Compound; Space group; Case; Method; Remark; Result; experimental value
Y₄AsSb₂Se; P2/m; -; MS-PBEl; -; energy of formation -1.5 eV/atom; -
Ru2Ni6Si3Ge; Pm; +1% biaxial strain in the (100) plane; DFT (PBEsol); -; volume 12 Å³/atom; -
Sc₅FeAg₄; P4/mmm; -; optB86b-vdW; doubtful: it includes the strain energy of another functional's geometry; energy of formation -0.3 eV/atom; -
LaYFe₂CGe₂; Cm; -; r2SCAN meta-GGA; -; "shortest distance from La to its first shell of neighbours 2.725 Å; longest distance from La to its first shell of neighbours 2.725 Å"; -
Sn₅S₂Se₂Te; R3m; -; r2SCAN meta-GGA; -; energy of formation -0.4 eV/atom; -
Co2Ni; C2/m; -; EAM (force field); -; "shear modulus (Hill average) 69.19 GPa; Young's modulus (Hill average) 183.8 GPa; Poisson's ratio (Hill average) 0.329; longitudinal speed of sound in a polycrystal 5.540 km/s; transverse speed of sound in a polycrystal 2.800 km/s; elastic Debye temperature 419.3 K"; -
YAsTe; Pnma; +1.5% shear strain between [001] and [100]; DFT (PBEsol); -; "refractive index at 589 nm 2.838; refractive index at 193 nm 1.306; extinction coefficient at 193 nm 2.280"; -
Pt₂Ni; P-3m1; -; DFT (PBEsol); -; "reflectance at 589 nm 72.16 %; refractive index at 589 nm 2.230; refractive index at 193 nm 1.448; extinction coefficient at 193 nm 1.353"; -
RhCu3Al6; P3m1; -; PET-OMat-S (machine-learned potential); -; "shear modulus (Hill average) 60.81 GPa; Young's modulus (Hill average) 154.3 GPa; elastic constant C11 187.6 GPa; elastic constant C12 81.20 GPa; elastic constant C13 52.69 GPa; elastic constant C33 252.9 GPa"; -
chalcopyrite AgAlSe₂; -; +0.8% uniaxial strain along [110]; DFT (PBEsol); -; calculated band gap 1.1 eV; unstrained AgAlSe2 (chalcopyrite, I-42d): band gap = 2.55 eV
CuZnS2; P3m1; -; SevenNet-l3i5 (machine-learned potential); -; bulk modulus 76 GPa; -
PtFe; R-3m; -; PBEsol+DMFT; -; "largest lasting moment of a d shell in the paramagnet 2.664 μB; largest instantaneous moment of a d shell 2.855 μB"; -
C₂Cl₆Zn; P2₁/c; at 2 GPa; HSE06+D3; -; calculated band gap 4.7 eV; -
Ni4BGe; P4/mmm; on the lattice of Ni4BSi; optB88-vdW; -; density of states within about 0.2 eV of the Fermi level 0.338 states/eV per atom; -
C4Se6; P21/c; -; LMBJ; doubtful; mean electron mass 1.80 m_e; -
Pd2Pt7AuAg; Cm; +0.5% biaxial strain in the (010) plane; r2SCAN meta-GGA; -; "lattice constant a 14.47 Å; lattice constant b 3.882 Å; lattice constant c 6.305 Å; density 18.21 g/cm³; mean distance to the nearest neighbour 2.756 Å; shortest distance from Pt to its first shell of neighbours 2.735 Å"; -
In₃Al₃P₄As₂; P3m1; +1% biaxial strain in the (0001) plane; MS0; -; volume 24 Å³/atom; -
PtCoAl; P-62m; -; r2SCAN meta-GGA; -; "Poisson's ratio (Hill average) 0.386; longitudinal speed of sound in a polycrystal 4.483 km/s; transverse speed of sound in a polycrystal 1.931 km/s; elastic Debye temperature 273.0 K"; -
FeGa; Pm-3m; -; DFT-LDA; -; volume 11 Å³/atom; FeGa (R-3m): volume = 13.33 Å³/atom (diffraction)
cubic perovskite TlCdF₃; -; -; HSE06 hybrid DFT; -; "calculated smallest direct gap 5.539 eV; median energy of the optical transitions 9.182 eV"; -
Ni₂MnTaO₆; R3; -; OFR2; doubtful: it includes the strain energy of another functional's geometry; energy of formation -1.8 eV/atom; -
Ir₂Rh₄Al₃Ga₃; Pmmm; +1.6% uniaxial strain along [100]; HSE12; doubtful: the average over energy may be far from the value at the Fermi level itself, and can even change the other way; density of states within about 0.4 eV of the Fermi level 0.203 states/eV per atom; -
BaSr4La4; I4/mmm; -; HSE12s; -; density of states within about 0.2 eV of the Fermi level 1.752 states/eV per atom; -
theta-Al₂O₃; -; +3.38% shear strain between [100] and [010]; WC; doubtful: the differences between the cells may be largely numerical noise or rounding; mean electron mass 0.38 m_e; -
C₁₂H₁₂S₄; P2₁/c; at 2 GPa; HSE06+D3(BJ); -; "calculated smallest direct gap 2.138 eV; hole mass (harmonic mean over directions) 0.703 m_e"; -
CsMnCl₃; Pm-3m; +3% biaxial strain in the (001) plane, other dimensions held; HLE17; -; net moment 0.0 μB/atom; -
Rh₇Zn; Fm-3m; -; r2SCAN+D3(BJ)-ATM+SOC; -; energy of formation -0.1 eV/atom; -
MoCo3Si4; R3; +3% biaxial strain in the (10-10) plane; GFN1-xTB (tight binding); -; volume 13 Å³/atom; -
Co₂Pd₂Si; Cmmm; -; MVS; -; "density of states within about 0.2 eV of the Fermi level 1.256 states/eV per atom; spin polarisation near the Fermi level -73.99 %; largest spin moment on one atom 1.835 μB"; -
Sn₆Ge₅Si; P3m1; -1.6% biaxial strain in the (0001) plane; r2SCAN meta-GGA; -; volume 28 Å³/atom; -
B₂Sc₃N₄P; I-4m2; -; DFT (PBEsol); without LO-TO splitting; top optical phonon 791 cm-1; -
Rh₂CoNiAl₄; R-3m; on the lattice of Rh2CoPtAl4; HSE06 hybrid DFT; -; net moment 0.3 μB/atom; -